First-principles data

According to r2SCAN, iron-site cobalt in V<sub>6</sub>FeIr (Pm-3) (1 in 4) has a unit-cell edge length a of 4.692 Å, a mean dopant-site bond length (CN = 12) of 2.621 Å and a change in average atomic volume of 0.023 %.
At the PBEsol level, N substituting for O (site 1 of 2) in Li2H4O2BrI (Pmm2) (1 in 8) shows a unit-cell edge length a of 4.188 Å, a b lattice parameter of 6.071 Å, a c-axis lattice parameter of 5.409 Å, a mean dopant-site bond length (CN = 2) of 1.046 Å and a change in average atomic volume of 0.496 %.
At the r2SCAN level, Se substituting for Te (next to 1 Cd and 3 Zn) in Cd2Zn2S3Te (P3m1) (1 in 6) shows a unit-cell edge length a of 4.075 Å, a c-axis lattice parameter of 27.07 Å, a mean dopant-site bond length (CN = 4) of 2.491 Å and a change in average atomic volume of -1.034 %.
According to r2SCAN, arsenic-site phosphorus in BaTiAs<sub>2</sub>O<sub>8</sub> (P-3) (1 in 6) has a unit-cell edge length a of 5.079 Å, a c-axis lattice parameter of 7.652 Å, a mean dopant-site bond length (CN = 4) of 1.539 Å and a change in average atomic volume of -0.978 %.
At the r2SCAN level, Ag<sub>2</sub>La<sub>4</sub>HgSn (Pmmm) shows a unit-cell edge length a of 3.821 Å, a b lattice parameter of 7.717 Å and a c-axis lattice parameter of 7.882 Å.
At the r2SCAN level, aluminum-site indium in Rh<sub>5</sub>Al (Cmmm) (1 in 6) shows a unit-cell edge length a of 3.803 Å, a b lattice parameter of 11.50 Å, a c-axis lattice parameter of 3.803 Å, a mean dopant-site bond length (CN = 12) of 2.750 Å and a change in average atomic volume of 1.173 %.
At the r2SCAN level, TaIrZn<sub>2</sub> (I-4m2) shows a unit-cell edge length a of 4.231 Å and a c-axis lattice parameter of 6.598 Å.
According to r2SCAN+rVV10, WMoSSe3 (P-6m2) has a unit-cell edge length a of 3.267 Å and a c-axis lattice parameter of 25.95 Å.
At the r2SCAN level, magnesium-site gallium in alpha-Mg<sub>2</sub>C<sub>3</sub> (1 in 12) shows a unit-cell edge length a of 5.276 Å, a b lattice parameter of 6.367 Å, a c-axis lattice parameter of 3.677 Å, a mean dopant-site bond length (CN = 5) of 2.200 Å and a change in average atomic volume of -0.999 %.
According to r2SCAN, Hf<sub>3</sub>Ta<sub>2</sub>NbN<sub>6</sub> (P3m1) has a unit-cell edge length a of 3.037 Å and a c-axis lattice parameter of 16.62 Å.
At the HSE06 level, La<sub>2</sub>YLuO<sub>6</sub> (P2<sub>1</sub>/c) shows a unit-cell edge length a of 5.838 Å, a b lattice parameter of 6.040 Å, a c-axis lattice parameter of 10.28 Å and a β (conventional cell) of 124.5 deg.
At the HSE06 level, Sb substituting for Nb in KNbO3 (P4mm) (25% Sb) shows a unit-cell edge length a of 3.969 Å, a c-axis lattice parameter of 4.005 Å and a mean dopant-site bond length (CN = 6) of 1.994 Å.
According to r2SCAN, sulfur-site phosphorus in ScInS<sub>2</sub> (P6<sub>3</sub>/mmc) (1 in 16) (remark: doubtful: the cells may differ in a second way, such as a distortion that only some of them made, so their differences needn't come from the stated change) has a unit-cell edge length a of 3.748 Å, a c-axis lattice parameter of 15.20 Å, a mean dopant-site bond length (CN = 3) of 2.697 Å and a change in average atomic volume of 2.618 %.
At the r2SCAN level, germanium-site rhodium in stannite Cu<sub>2</sub>ZnGeTe<sub>4</sub> (1 in 5) shows a unit-cell edge length a of 6.009 Å, a c-axis lattice parameter of 11.95 Å, a mean dopant-site bond length (CN = 4) of 2.555 Å and a change in average atomic volume of -1.036 %.
At the r2SCAN level, Pb substituting for Bi in Mg4Ag5Bi (P4/mmm) (1 in 4) shows a unit-cell edge length a of 3.373 Å and a change in average atomic volume of -0.153 %.
According to r2SCAN, Cd substituting for Mg in Mg3Co4Si4 (I-43m) (1 in 12) has a unit-cell edge length a of 6.848 Å, a mean dopant-site bond length (CN = 8) of 2.805 Å and a change in average atomic volume of 0.277 %.
At the r2SCAN level, germanium-site antimony (site 2 of 4) in Sc<sub>2</sub>Nb<sub>3</sub>Ge<sub>3</sub> (Amm2) (1 in 12) shows a unit-cell edge length a of 5.429 Å, a b lattice parameter of 13.78 Å, a c-axis lattice parameter of 7.800 Å, a mean dopant-site bond length (CN = 11) of 2.949 Å and a change in average atomic volume of 1.439 %.
According to PBEsol, Ti2Mn3Si (P63/mmc) has a unit-cell edge length a of 4.712 Å, a c-axis lattice parameter of 7.715 Å, a density of 6.461 g/cc, a mean nearest-neighbour distance of 2.442 Å and a shortest interatomic distance of 2.250 Å.
At the r2SCAN level, YbMgSn (P31m) shows a unit-cell edge length a of 7.588 Å and a c-axis lattice parameter of 4.663 Å.
Experimentally, KLiTe (P4/nmm) has a = 4.839 Å (Guinier X-ray powder diffraction). At the HSE06 level, KLiTe (P4/nmm) shows a unit-cell edge length a of 4.826 Å, a c-axis lattice parameter of 7.721 Å, a density of 3.207 g/cc, a mean nearest-neighbour distance of 3.081 Å and an average distance between K and its 14 nearest neighbours of 3.800 Å.
At the r2SCAN level, Ba<sub>2</sub>CaRuO<sub>6</sub> (Fm-3m) (remark: not the ground state) shows a unit-cell edge length a of 8.343 Å, a density of 5.854 g/cc, a mean nearest-neighbour distance of 2.156 Å and an average distance between Ba and its 12 nearest neighbours of 2.955 Å.
At the r2SCAN+rVV10 level, germanium-site gallium in PdGeS<sub>3</sub> (C2/m) (1 in 6) shows a unit-cell edge length a of 14.02 Å, a b lattice parameter of 3.478 Å, a c-axis lattice parameter of 8.942 Å, a mean dopant-site bond length (CN = 4) of 2.271 Å and a change in average atomic volume of -1.212 %.
At the r2SCAN level, gold-site platinum (8-fold site) in Ba<sub>3</sub>LaAu<sub>4</sub> (P4/mmm) (1 in 16) shows a unit-cell edge length a of 3.921 Å, a c-axis lattice parameter of 15.73 Å, a mean dopant-site bond length (CN = 8) of 3.357 Å and a change in average atomic volume of -0.660 %.
At the r2SCAN level, Al at the Mn position in a sheet of CaMnCl4 (calcium manganese chloride) (site fraction 1/6) shows a unit-cell edge length a of 3.869 Å, a b lattice parameter of 6.696 Å, a thickness d from the bottommost to the topmost atom of 2.933 Å, a mean dopant-site bond length (CN = 6) of 2.369 Å and a relative variation of the area per atom of -0.912 %.